Calculated properties

AM05 predicts that rhombohedral InBN2 (space group R3m, #160) (at 5 GPa) has an atomic volume of 10.3 Å3/atom.

PET-OMat-S (machine-learned potential) predicts that rhombohedral Ge3Si (space group R3m, #160) (-2.25% biaxial strain in the (0001) plane) (remark: without LO-TO splitting) has a highest Γ-point phonon frequency of 399 cm⁻¹.

GLLB-SC gives InScO3 (space group P3m1) (remark: doubtful) a directionally averaged hole effective mass (harmonic mean) of 1.625 m_0.

In the lab, CdSb (Pbca) shows a = 6.471, b = 8.253, c = 8.526 Å (diffraction, on the paper's own axes). In the lab, unstrained CdSb (Pbca) shows a density of 6.92 g/cm³ (300 K). DFT-LDA gives orthorhombic cadmium antimonide CdSb (space group Pbca, #61) (+0.75% biaxial strain in the (001) plane) a unit-cell edge length a of 6.436 angstrom, a lattice parameter b of 8.219 angstrom, a length of lattice vector c of 8.413 angstrom, a ρ_calc of 6.990 g/cc, a mean nearest-neighbour distance of 2.781 angstrom and a shortest Cd–neighbor distance in the first coordination shell of 2.781 angstrom.

PBEsol+U gives trigonal lithium manganese fluoride Li2MnF6 (space group P-31c, #163) (+3% uniaxial strain along [0001]) a magnetization M of 0.33 μB per atom.

EAM (force field) predicts that hexagonal intermetallic CoAg (space group P-6m2, #187) (-3.6% uniaxial strain along [1-100]) has an atomic volume of 14.1 Å3/atom.

DFT (PBEsol) predicts that rhombohedral Pb5SSe4 (space group R-3m, #166) has a ρ_calc of 8.259 g/cc, a mean nearest-neighbour distance of 3.022 angstrom, a unit-cell edge length a of 4.286 angstrom, a length of lattice vector c of 52.48 angstrom and an average distance from the Pb site to its 6 nearest neighbors of 3.031 angstrom.

PBE+D2 gives orthorhombic titanium ruthenium oxide TiRu3O8 (space group Immm, #71) (+1.6% biaxial strain in the (001) plane, other dimensions held) an electronic density of states near the Fermi level (within about 0.4 eV) of 0.699 states/eV per atom.